DFT results

Sc2CuAl3 (space group P3m1, no. 156); LDA; average volume per atom 16.8 A^3/atom
CuOF (space group C2/m, no. 12); r²SCAN+D3(BJ) (remark: doubtful); a-axis lattice constant 4.254 Å; lattice parameter b 4.891 Å; unit-cell edge length c 6.924 Å; avg. NN distance rNN 1.710 Å
HfCoSi (space group R-3m, no. 166); optB86b-vdW (remark: doubtful: it includes the strain energy of another functional's geometry); ΔHf -0.39 eV atom⁻¹
BaSi2 (space group P4332, no. 212), +1.5% biaxial strain in the (001) plane; r²SCAN; minimum optical phonon frequency ω_min at the Γ point (imaginary modes negative) 56.34 cm⁻¹
Heusler MnNi2Sb (space group Fm-3m, no. 225), +2% uniaxial strain along [001], other dimensions held; PET-OMat-S (machine-learned potential); energy relative to the unstrained structure 2.214 meV atom⁻¹; stress along the uniaxial loading direction (positive for tension) 2.517 GPa
CaTa2Sb2O11 (space group Cm, no. 8); r²SCAN+rVV10; calculated band gap Eg 2.60 eV
Ti4InN2S (space group P-6m2, no. 187), +2.4% biaxial strain in the (11-20) plane; vdW-DF-cx; N(E) within ~0.2 eV of EF 0.540 states/eV per atom; energy relative to the unstrained structure 14.78 meV atom⁻¹; mean biaxial stress (tension positive) 7.523 GPa
K2CuCoH6 (space group P-3m1, no. 164); MACE-MPA-0 (machine-learned potential); minimum optical phonon frequency ω_min at the Γ point (imaginary modes negative) 85.09 cm⁻¹
CuCPS (space group Cm, no. 8); LDA; N(E) within ~0.4 eV of EF 0.148 states/eV per atom
Na2InGaSe4 (space group I-4); PBEsol; θD^el 151.1 K
VPt3S8 (space group C2/m, no. 12); HSE06; calculated band gap Eg 0.00 eV
Mg3Be2Se2Te3 (space group Imm2, no. 44); MACE-MPA-0 (machine-learned potential); average volume per atom 26.7 A^3/atom
In3Ga3P5As (space group P3m1, no. 156), +1% uniaxial strain along [1-100]; PBEsol; average volume per atom 23.3 A^3/atom
TiCoCu (space group I4mm, no. 107); MACE-MPA-0 (machine-learned potential) (remark: without LO-TO splitting); maximum zone-center phonon frequency (no LO-TO splitting) 270 cm⁻¹
Ca2Cr2O5 (space group P4/mmm, no. 123); HSE06 (remark: not the ground state); average volume per atom 11.9 A^3/atom
AgBC4N4 (space group P-43m, no. 215); BLYP; νH 0.444; longitudinal wave speed cL in a polycrystal 4.638 km/s; polycrystalline shear wave velocity 1.477 km/s; θD^el 184.1 K
C3H12AlN (space group R3m, no. 160), on the lattice of C3H12GaN; HSE06+D3(BJ); calculated lowest direct bandgap 6.811 eV; mh* (harmonic average over directions) 3.249 m_e
CoPt (space group P-3m1, no. 164); r²SCAN; N(E) within ~0.2 eV of EF 0.714 states/eV per atom; average Fermi velocity 4.794 10⁵ m/s; spin polarization around the Fermi energy -49.53 %; max. atomic spin moment ms 2.074 μ_B [expt.: CoPt (P4/mmm): ordered moment = 1.7 μB (for Co, on a powder)]
Sr12Si3GeO4 (space group Pm, no. 6); r²SCAN; average volume per atom 25.8 A^3/atom
TiRu3 (space group Imm2, no. 44); r²SCAN; N(E) within ~0.2 eV of EF 0.926 states/eV per atom; average Fermi velocity 3.836 10⁵ m/s
Zr3In2S6 (space group C2/m), -1.5% biaxial strain in the (010) plane; r²SCAN; calculated band gap Eg 0.00 eV
BaSc2Te4O12 (space group P-1, no. 2), -3.6% uniaxial strain along [100], other dimensions held; HSE06; calculated lowest direct bandgap 4.843 eV; median of the energy distribution of optical transitions 8.893 eV
LiAgB2S4 (space group I-4, no. 82); PBEsol+D3(BJ); mh* (harmonic average over directions) 1.037 m_e
Eu2H3F (space group P-3m1, no. 164); PBEsol; bulk elastic modulus 58 GPa
LaBi3Mo4N12 (space group C2, no. 5); HSE06; mass per unit volume 6.602 g/cc; avg. NN distance rNN 1.909 Å; a-axis lattice constant 10.97 Å; lattice parameter b 10.20 Å; unit-cell edge length c 6.228 Å; β (conventional cell) 107.9 degrees
Hg3Zn3Se4Te2 (space group P3m1, no. 156), +2% biaxial strain in the (0001) plane; PBEsol; energy relative to the unstrained structure 5.349 meV atom⁻¹; mean biaxial stress (tension positive) 1.695 GPa
CoSn2 (space group I4/mcm), -1.5% uniaxial strain along [001]; r²SCAN; N(E) within ~0.2 eV of EF 0.426 states/eV per atom; energy relative to the unstrained structure 2.271 meV atom⁻¹; stress along the uniaxial loading direction (positive for tension) -2.882 GPa
CoPtAs (space group P4/nmm, no. 129); r²SCAN; ΔHf -0.12 eV atom⁻¹
Ag2CaSiS4 (space group Pmn21, no. 31), -1.5% biaxial strain in the (001) plane; PBEsol; average volume per atom 22.2 A^3/atom
CuGa4AlTe8 (space group P-42m, no. 111), +3% uniaxial strain along [001], other dimensions held; Hartree-Fock; photon energy at which the absorption coefficient reaches 10 μm⁻¹ 6.599 eV; R(589 nm) 13.95 %; refractive index at 589 nm 2.192; optical extinction coefficient at a wavelength of 589 nm 0.000; refractive index at 193 nm 2.865; optical extinction coefficient at a wavelength of 193 nm 0.007
Sc2InN (space group R-3m), +2% uniaxial strain along [0001], other dimensions held; PBEsol; N(E) within ~0.2 eV of EF 0.529 states/eV per atom; average Fermi velocity 4.411 10⁵ m/s; energy relative to the unstrained structure 4.058 meV atom⁻¹; stress along the uniaxial loading direction (positive for tension) 3.961 GPa
Pt3Au3NiSn (space group Amm2, no. 38); PBEsol; N(E) within ~0.2 eV of EF 0.615 states/eV per atom; spin polarization around the Fermi energy -28.24 %; max. atomic spin moment ms 0.292 μ_B